Calculated properties

Ba2Li2CS (P-6m2, no. 187) | PET-MAD-S 1.6 (machine-learned potential) | mean atomic volume: 21.8 A^3/atom
Si2GeSn (R3m), +2.4% uniaxial strain along [1-100] | DFT (PBEsol) | mean atomic volume: 24.5 A^3/atom
MgHg4Se3Te2 (R3m, no. 160) | PET-OMat-S (machine-learned potential) | mean atomic volume: 32.5 A^3/atom
MgZn3O4 (P3m1, no. 156), biaxially strained by -1.5% in the (10-10) plane | MACE-MPA-0+D3(BJ) (machine-learned potential) | mean atomic volume: 11.9 A^3/atom
Y2Ni12As7 (P-6, no. 174), biaxially strained by +1% in the (0001) plane | PET-OMat-S (machine-learned potential) | mean atomic volume: 14.0 A^3/atom
AlB5N6 (R32, no. 155), under uniaxial strain of +1.6% in the [11-20] direction | MACE-MPA-0+D3(BJ) (machine-learned potential) | mean atomic volume: 9.4 A^3/atom
Al3GaAs4 (R3m, no. 160) | DFT (PBE) | mean atomic volume: 23.6 A^3/atom
HfZr2WCl12 (R-3m) | DFT (PBEsol) | mean atomic volume: 29.0 A^3/atom
InGa3N2As2 (Pm, no. 6) | r2SCAN meta-GGA | mean atomic volume: 17.9 A^3/atom
Hf2SnGeO8 (P2/m) | SevenNet-0 (machine-learned potential) | mean atomic volume: 11.9 A^3/atom
GeSi2N4 (P2_1/m, no. 11), biaxially strained by +1% in the (001) plane | PET-OMat-S (machine-learned potential) | mean atomic volume: 11.4 A^3/atom
Sc2InAlO6 (R3, no. 146) | MACE-MPA-0 (machine-learned potential) | mean atomic volume: 11.4 A^3/atom
cubic GeTe (Fm-3m) | DFT-LDA | mean atomic volume: 25.1 A^3/atom; vs experiment: volume 27.27 Å³/atom (diffraction)
tantalum dioxide fluoride (P4_2/mmc, no. 131), external pressure of 4.5 GPa | DFT (PBE) | mean atomic volume: 15.0 A^3/atom
HfSiW2O10 (Pmm2, no. 25) | PET-OMat-S (machine-learned potential) | mean atomic volume: 12.9 A^3/atom
Zn2SSe (R3m, no. 160) | CHGNet 0.3.0+D3(BJ) (machine-learned potential) | mean atomic volume: 21.1 A^3/atom
TiMoS4 (P-6m2, no. 187) | PBE+D3(BJ) | mean atomic volume: 17.7 A^3/atom
PtAgCu4 (Pm, no. 6) | EAM (force field) | mean atomic volume: 13.1 A^3/atom
CoRhAl2 (Imm2) | DFT (PBE) | mean atomic volume: 12.6 A^3/atom
TaW3S8 (Pmm2, no. 25) | PBE+D3(BJ) | mean atomic volume: 17.7 A^3/atom
SiSn (R3m, no. 160) | GFN1-xTB (tight binding) | mean atomic volume: 27.3 A^3/atom
theta-aluminium oxide (C2/m, no. 12), biaxially strained by +1.5% in the (001) plane | rigid-ion Morse (force field) | mean atomic volume: 9.1 A^3/atom; vs experiment: unstrained Al2O3 (C2/m): volume 9.37 Å³/atom (diffraction)
GeSiO4 (Cmmm, no. 65), under uniaxial strain of +1.5% in the [100] direction | MACE-MPA-0 (machine-learned potential) | mean atomic volume: 9.0 A^3/atom
YTi2Ga2Sb (P4mm, no. 99), external pressure of 2 GPa | DFT-LDA | mean atomic volume: 19.0 A^3/atom